Benchmark for KMg(NH)(NH2) (Pnma)

Volume. Calculations give 12.03 Å³/atom with r²SCAN. Measurements give 12.10 Å³/atom (298 K, diffraction).